Within LDA, ZnGaAlSe<sub>4</sub> (I-4) is found to have a volume of 22.9 Å^3/atom.

CsCl-type MgPd (Pm-3m) was studied in r²SCAN, where its volume equals 15.7 Å^3/atom. Experiment gives it a volume of 15.19 Å³/atom (diffraction).

GeSc<sub>3</sub>SbSe<sub>7</sub> (P3m1) was studied in rev-vdW-DF2, where its volume equals 24.5 Å^3/atom.

Within PET-OMat-S (machine-learned potential), TaNbC<sub>2</sub> (R-3m) is found to have a volume of 11.3 Å^3/atom.

Within SevenNet-0 (machine-learned potential), Pb<sub>2</sub>HfTiS<sub>6</sub> (Pmm2) (remark: doubtful: it relaxed to a cell whose proportions differ from the given one's by over 8%) is found to have a volume of 24.2 Å^3/atom.

Nb<sub>2</sub>S<sub>5</sub> (I4/mmm) (external pressure of 4 GPa) was studied in GGA-PBEsol, where its volume equals 30.8 Å^3/atom.

Within PET-OMat-S (machine-learned potential), KAsO3 (Fd-3m) (at 16 GPa) is found to have a volume of 11.5 Å^3/atom. Measurements on KAsO3 (P21/c) at ambient pressure find a volume of 17.18 Å³/atom (100 K, diffraction).

Within LDA, PdP<sub>2</sub> (C2/c) (+1.5% biaxial strain parallel to (001)) is found to have a volume of 16.4 Å^3/atom.

Al<sub>2</sub>O<sub>3</sub> (R-3) (+0.8% biaxial strain parallel to (0001)) was studied in PET-OMat-S+D3(BJ) (machine-learned potential), where its volume equals 9.1 Å^3/atom. Measurements on unstrained Al2O3 (R-3c) find a volume of 8.49 Å³/atom (298 K, diffraction).

Within GGA-PBE, FePd (R-3m) is found to have a volume of 14.0 Å^3/atom.

Within GGA-PBEsol, ScF<sub>3</sub> (P-3m1) (external pressure of 12 GPa) is found to have a volume of 10.9 Å^3/atom. Measurements on ScF3 (Pm-3m) at ambient pressure find a volume of 16.15 Å³/atom (300 K, diffraction).

Within MACE-MPA-0 (machine-learned potential), Li<sub>4</sub>SrN<sub>2</sub> (I4<sub>1</sub>/amd) is found to have a volume of 13.9 Å^3/atom.

Within rVV10, hexagonal Ge2Sb2Te5 (P-3m1) is found to have a volume of 31.6 Å^3/atom.

Within GGA-PBEsol, InGa2AlO6 (R3) is found to have a volume of 10.1 Å^3/atom.

In<sub>2</sub>ScAlO<sub>4</sub> (P-3m1) was studied in r²SCAN, where its volume equals 13.0 Å^3/atom.

Ag<sub>5</sub>CoSn<sub>2</sub> (Pmm2) was studied in MACE-MPA-0 (machine-learned potential), where its volume equals 18.4 Å^3/atom.